Simulation summary

- CrPbF₅ in #14: DFT (r2SCAN) maximum local spin moment 2.860 μB
- FeLiF₄ in #141, pressurized to 7.5 GPa: DFT-PBEsol (remark: not the ground state) maximum local spin moment 4.136 μB
- Co3O4 in Fd-3m: DFT-PBE maximum local spin moment 2.287 μB; vs observed: ordered moment = 3.02 μB (normal spinel, for Co)
- V₃MnLi₂O₈ in #160, pressurized to 2 GPa: DFT-PBE maximum local spin moment 4.114 μB
- VF2Cl in P4/mmm: PBE+U maximum local spin moment 1.827 μB
- Nb₅FeK₂O₁₅ in #65: DFT (r2SCAN) maximum local spin moment 4.110 μB
- MnPb₂S₃ in #12, +1.6% equibiaxial strain in (100): DFT-PBE maximum local spin moment 4.215 μB
- Ba2CoGa3O8 in P21: DFT (r2SCAN) maximum local spin moment 2.970 μB